{"formula": "TiNbO4", "sg": "No. 51", "case": "neutral titanium vacancy, 24-atom host supercell, chemical potentials taken from the elemental phases", "xc": "DFT-PBEsol", "defect formation enthalpy ΔHf [eV]": 3.61}
{"formula": "β-Si3N4", "sg": "P63/m", "case": "(0001) surface, 4.4 Å film", "xc": "PW91", "valence band maximum below the vacuum level [eV]": 5.90}
{"formula": "Nb2CN", "sg": "No. 44", "case": "(1 0 0)-oriented surface, slab thickness = 6.0 Å", "xc": "SevenNet-0 (machine-learned potential)", "surface formation energy [J m⁻²]": 1.98}
{"formula": "Bi2Sb2TeSe5", "sg": "No. 6", "xc": "PBE+D3(BJ)", "mass density [g/cm3]": 6.986, "average nearest-neighbour interatomic distance [Å]": 2.875, "lattice parameter a [Å]": 7.146, "b [Å]": 4.127, "c-axis lattice parameter [Å]": 9.834, "lattice angle β of the conventional cell [deg]": 103.9}
{"formula": "Ga3AlAs2Sb2", "sg": "P3m1", "case": "(11-20) surface, 10.5 Å film", "xc": "DFT-PBE", "average nearest-neighbour interatomic distance [Å]": 2.520, "film thickness t from the outermost nuclear positions [Å]": 9.237, "shortest interatomic contact [Å]": 2.437}
{"formula": "SnBiSbTe4", "sg": "C2/m", "case": "In substituting for Sn, 1 in 6", "xc": "r2SCAN+rVV10", "lattice parameter a [Å]": 7.578, "b [Å]": 4.370, "c-axis lattice parameter [Å]": 28.05, "average bond length at the dopant site (6 nearest neighbors) [Å]": 3.124, "ΔV/V (per-atom volumes) [%]": -0.737}
{"formula": "fcc Cu", "case": "(1 1 0)-oriented surface, slab thickness = 8.8 Å", "xc": "DFT-PBEsol", "average nearest-neighbour interatomic distance [Å]": 2.462, "film thickness t from the outermost nuclear positions [Å]": 7.388, "shortest interatomic contact [Å]": 2.447}
{"formula": "CdAl2SnO6", "sg": "No. 164", "case": "neutral oxygen vacancy (next to 1 Al), 30-atom host supercell, chemical potentials taken from the elemental phases", "xc": "r2SCAN+D3(BJ)", "remark": "doubtful", "defect formation enthalpy ΔHf [eV]": 2.86}
{"formula": "Fe2P2S3Se3", "sg": "No. 8", "xc": "DFT (LDA)", "density of states within about 0.2 eV of the Fermi energy [states/eV per atom]": 0.699, "spin polarization near EF [%]": -50.75, "maximum local spin moment [μB]": 3.139}
{"formula": "alpha-MoSi2", "sg": "I4/mmm", "case": "(001) surface, 15.6 Å film", "xc": "DFT (LDA)", "vacuum work function [eV]": 4.55, "expt.": "MoSi2 (I4/mmm): work function = 4.73 eV"}
{"formula": "Zr2V3Fe", "sg": "No. 166", "xc": "DFT-PBEsol", "density of states within about 0.4 eV of the Fermi energy [states/eV per atom]": 0.992}
{"formula": "PdAg2", "sg": "No. 12", "case": "(1 0 0)-oriented surface, slab thickness = 4.6 Å", "xc": "DFT-PBEsol", "surface formation energy [J m⁻²]": 1.22}
{"formula": "In3Ga2P4As", "sg": "Imm2", "case": "(010) surface, 6.1 Å film", "xc": "DFT-PBEsol", "valence band maximum below the vacuum level [eV]": 4.94}
{"formula": "Cu2InAlO4", "sg": "No. 164", "case": "(11-20)-oriented surface, slab thickness = 7.7 Å", "xc": "DFT-HSE06", "valence band maximum below the vacuum level [eV]": 5.29}
{"formula": "ordered PdTe0.75S1.25", "sg": "No. 146", "xc": "PET-OMat-S (machine-learned potential)", "volume per atom [A^3/atom]": 20.1}
{"formula": "B1 LiCl", "case": "(1 1 0)-oriented surface, slab thickness = 14.6 Å", "xc": "HSE06@PBE", "calculated electronic band gap [eV]": 6.43, "expt.": "bulk LiCl (NaCl structure, Fm-3m): band gap = 9.4 eV"}
{"formula": "AlH3", "sg": "No. 227", "xc": "DFT-r2SCAN", "formation energy [eV per atom]": -0.06, "expt.": "formation enthalpy = -7.99 kJ/mol (by differential scanning calorimetry)"}
{"formula": "spinel Zn2SnO4", "case": "neutral zinc vacancy, supercell size: 28 atoms", "xc": "DFT-r2SCAN", "net magnetic moment of the simulation cell (spin only) [μB]": 2, "maximum local spin moment [μB]": 0.163}
{"formula": "PdCu4Al4Sn", "sg": "No. 8", "case": "neutral tin interstitial, 30-atom host supercell, chemical potentials taken from the elemental phases", "xc": "DFT-PBE", "remark": "doubtful: it includes the strain energy of another functional's geometry", "defect formation enthalpy ΔHf [eV]": 3.46}
{"formula": "In5P2As2Sb", "sg": "No. 8", "case": "neutral indium vacancy (site 5 of 5), supercell size: 30 atoms", "xc": "PBE+D3(BJ)", "remark": "doubtful", "net magnetic moment of the simulation cell (spin only) [μB]": 0.492, "maximum local spin moment [μB]": 0.062}
{"formula": "B11 ZrAg", "case": "(0 0 1)-oriented surface, slab thickness = 6.5 Å", "xc": "MEAM (force field)", "surface formation energy [J m⁻²]": 2.31}
{"formula": "Heusler FeCo2In", "sg": "Fm-3m", "xc": "RPBE", "mean Fermi speed [10⁵ m/s]": 5.808, "maximum local spin moment [μB]": 2.814}
{"formula": "In3AlAsSb3", "sg": "No. 160", "xc": "DFT-PBEsol", "density of states within about 0.4 eV of the Fermi energy [states/eV per atom]": 0.503}
{"formula": "Li4Zn4AsP3", "sg": "No. 215", "xc": "RPBE", "electron effective mass [m_e]": 0.14}
{"formula": "Sc3In2GaN6", "sg": "No. 156", "xc": "DFT-PBEsol", "remark": "doubtful", "mean high-frequency relative permittivity": 7.230}
{"formula": "orthorhombic GeS", "sg": "No. 62", "xc": "rev-vdW-DF2", "lattice parameter a [Å]": 10.57, "b [Å]": 3.684, "c-axis lattice parameter [Å]": 4.279, "mass density [g/cm3]": 4.174, "average nearest-neighbour interatomic distance [Å]": 2.460, "mean interlayer d-spacing [Å]": 5.284, "expt.": "a = 10.481, b = 3.646, c = 4.299 Å (diffraction, on the paper's own axes), density = 4.24 g/cm³ (single crystal, 298 K)"}
{"formula": "Co3NiSi8", "sg": "No. 69", "xc": "DFT-PBE", "density of states within about 0.4 eV of the Fermi energy [states/eV per atom]": 0.272}
{"formula": "Sn3Ge2Si", "sg": "No. 156", "case": "phosphorus incorporated on the germanium sublattice (next to 4 Sn), P doping level: 25%", "xc": "DFT-PBEsol", "density of states within about 0.4 eV of the Fermi energy [states/eV per atom]": 0.186}
{"formula": "InAlPAs", "sg": "No. 160", "case": "neutral phosphorus interstitial, biaxially strained by -1.5% in the (0001) plane (ordered-cell indices), supercell of 28 atoms, chemical potentials of the pure elements", "xc": "PET-OMat-S (machine-learned potential)", "defect formation enthalpy ΔHf [eV]": 2.24}
{"formula": "Au", "case": "thin film exposing the (111) face, about 12 Å thick, with copper in place of the outermost gold", "xc": "AM05", "density of states within about 0.2 eV of the Fermi energy [states/eV per atom]": 0.308}
{"formula": "TlIn3S4", "sg": "No. 121", "xc": "PET-OMat-S (machine-learned potential)", "remark": "doubtful: the cell and its end members may not have kept one structure", "energy relative to the composition-weighted average of TlS and InS in their I4/mcm forms [meV per atom]": 97.84}
{"formula": "Ba2Pd4BiAs3", "sg": "No. 107", "xc": "AM05", "density of states within about 0.4 eV of the Fermi energy [states/eV per atom]": 0.582}